Computed values

Task: estimate the PET-MAD-S 1.6 (machine-learned potential) result for ordered GaSb$_{0.5}$As$_{0.5}$ in F-43m.
Answer: atomic volume 26 Å³/atom

Q: What does SevenNet-0 (machine-learned potential) give for TiRuIr2O8 in Cmm2 (-1.6% uniaxial strain along [010])?
A: The atomic volume is 11 Å³/atom.

Q: What does DFT (LDA) give for MoReS4 in P-6m2?
A: The atomic volume is 17 Å³/atom.

Q: What does MACE-MPA-0 (machine-learned potential) give for AlLaCaO$_4$ in I4mm ((110) plane strained biaxially by +2%)?
A: The atomic volume is 13 Å³/atom.

Q: What does PET-MAD-S 1.6 (machine-learned potential) give for Al$_5$GaP$_6$ in Cm ((100) plane strained biaxially by +2%)?
A: The atomic volume is 21 Å³/atom.

Q: What does bond-order (force field) give for ZnCd$_2$Te$_3$ in Cc?
A: The atomic volume is 32 Å³/atom.

Task: estimate the DFT-PBEsol result for ordered W$_{0.5}$Mo$_{0.5}$ in Ama2.
Answer: atomic volume 16 Å³/atom

Q: What does PET-OMat-S (machine-learned potential) give for SnAgLi$_2$ in F-43m?
A: The atomic volume is 18 Å³/atom.
Experimentally, it has a volume of 17.58 Å³/atom (diffraction).